Calculated properties

Crystal  Space group  System  experiment  Theory  Remark  Result
Ag2 Se1  I4/mmm, tetragonal  biaxially strained by -1% in the (001) plane  -  PET-OMat-S (machine-learned potential)  without LO-TO splitting  highest phonon wavenumber at q = 0 (without LO–TO splitting) 67 cm^-1
As3 B3 N8  Pm, monoclinic  -  -  PET-OMat-S+D3(BJ) (machine-learned potential)  without LO-TO splitting  highest phonon wavenumber at q = 0 (without LO–TO splitting) 1230 cm^-1
Nb1 Pt1 S6 Sn1  Cm, monoclinic  biaxially strained by -1.6% in the (010) plane  -  PBE+D3(BJ)  -  calculated electronic band gap 0.00 eV
Mo1 O12 W3  P4, tetragonal  biaxially strained by +1.5% in the (001) plane  -  DFT-PBE  -  energy relative to the unstrained structure 2.783 meV atom⁻¹; average in-plane stress (σxx + σyy)/2 (tensile > 0) 3.153 GPa
Al1 Au1 B7 Ru3  Pm, monoclinic  -  -  DFT-PBEsol  -  E_f -0.05 eV atom⁻¹
LiH  Fm-3m  +1.6% uniaxial strain along [111]  -  PBEsol+D3(BJ)  -  energy relative to the unstrained structure 0.617 meV atom⁻¹; σ (uniaxial, tension positive) 1.763 GPa
Ba2 O6 Ti1 Zr1  Fm-3m, cubic  biaxially strained by +0.8% in the (110) plane  -  rigid-ion Morse (force field)  -  average volume per atom 13.9 A^3/atom
Sb  Im-3m  -  Sb (hexagonal, R-3m): density = 6.69 g/cm³ (293 K)  DFT-PBEsol  -  mass density 7.853 g/cm³; nearest-neighbor distance averaged over all atoms 3.222 Å; a 3.720 Å; mean bond length between the Sb site and its 12 nearest neighbours 3.388 Å
Lu1 O4 Ta1  P-4m2, tetragonal  -  -  revPBE  -  calculated Eg^dir 2.715 eV
K1 Na1 O1  F-43m, cubic  -  -  WC  -  average volume per atom 18.1 A^3/atom
SiSn  F-43m  -  -  revTPSS  -  calculated Eg^dir 0.575 eV
B2 Ga1 N4 Sb1  Amm2, orthorhombic  cell parameters taken from AlGaB2N4  -  DFT (LDA)  -  density of states N(E) averaged over approximately EF ± 0.2 eV 0.181 states/eV per atom
Mo1 N2 W1  P-3m1, trigonal  uniaxial [0001] strain of +0.5%  -  PET-OMat-S (machine-learned potential)  -  average volume per atom 10.2 A^3/atom
rock-salt CsCl  Fm-3m  at 1 GPa  CsCl (CsCl type, Pm-3m) at ambient pressure: band gap = 8.3 eV (mostly low-temperature values)  DFT-PBEsol  -  calculated Eg^dir 4.985 eV
Sr2Tl2NP  Pmmm  at 0.5 GPa  -  DFT-r2SCAN  -  maximum first-shell bond length around strontium 3.346 Å; (V − V0)/V0 -1.336 %
Si4 Ta1 Ti3  Pmmm, orthorhombic  biaxially strained by +1.6% in the (001) plane  -  DFT-r2SCAN  -  maximum first-shell bond length around titanium 2.923 Å; relative change in the (001) interplanar spacing -1.525 %
Al2 O3  R3m, rhombohedral  uniaxial [0001] strain of -1.2%  unstrained Al2 O3 (R-3c): volume = 8.47 Å³/atom (diffraction)  PBE+D4  -  average volume per atom 9.0 A^3/atom
Al2 Ba1 O12 Pb3 Ta2  I4mm, tetragonal  -  -  DFT-PBEsol  without LO-TO splitting  highest phonon wavenumber at q = 0 (without LO–TO splitting) 920 cm^-1
Hf1 Pt1 S4  P2/m, monoclinic  biaxially strained by +2% in the (100) plane  -  vdW-DF-C09  -  average volume per atom 20.0 A^3/atom
Li9Ge4  P63/mmc  -  -  PET-OMAD-S (machine-learned potential)  without LO-TO splitting  highest phonon wavenumber at q = 0 (without LO–TO splitting) 428 cm^-1
B27 FeB  -  (001) in-plane biaxial strain of +2%, no out-of-plane cell relaxation  unstrained FeB (Pnma): band gap = 0 eV (a metal, no gap)  revPBE  -  calculated electronic band gap 0.00 eV
F4 K1 Mn1 Rb1  I4mm, tetragonal  biaxially strained by +3% in the (100) plane  -  DFT-PBE  -  lattice parameter c 14.13 Å; mass density 3.228 g/cm³; nearest-neighbor distance averaged over all atoms 2.345 Å; minimum first-shell coordination distance d_min of F 2.107 Å; maximum first-shell bond length around fluorine 2.209 Å; relative change in the (100) interplanar spacing -1.719 %
Ca1 O6 Sn2 Sr1  Fm-3m, cubic  -  -  rSCAN  doubtful: it includes the strain energy of another functional's geometry  E_f -2.43 eV atom⁻¹
TaNbB2  Amm2  -  -  DFT-PBEsol  -  average volume per atom 11.1 A^3/atom